According to DFT-LDA, Cd8S3Se5 [P2/m] has an enthalpy of formation of -0.55 eV per atom.

At the r2SCAN+D3(BJ) level, tetragonal ordered CsCl0.5Br0.5 [No. 123] shows an enthalpy of formation of -2.26 eV per atom.

According to GGA-PBE, monoclinic Er2 Mn1 S4 [No. 4] has an enthalpy of formation of -1.89 eV per atom.

According to PBE+D3(BJ), monoclinic Al1 B3 P4 [No. 12] has an enthalpy of formation of 0.04 eV per atom.

When CaSi (Cmcm) is measured, the formation enthalpy is -99.2 kJ/mol (give or take 0.023, at 298 K, from vapour pressures by Knudsen effusion). According to LAK, CrB-type calcium monosilicide (remark: doubtful: it includes the strain energy of another functional's geometry) has an enthalpy of formation of -0.49 eV per atom.

At the GGA-PBE level, BaNa2S2 [P-3m1] shows an enthalpy of formation of -1.49 eV per atom.

According to PBE+D3(BJ), trigonal Hf1 S5 Se1 Ta2 [No. 156] has an enthalpy of formation of -1.26 eV per atom.

According to GGA-PBEsol, Li2HfVO4 [P4/mmm] has an enthalpy of formation of -2.56 eV per atom.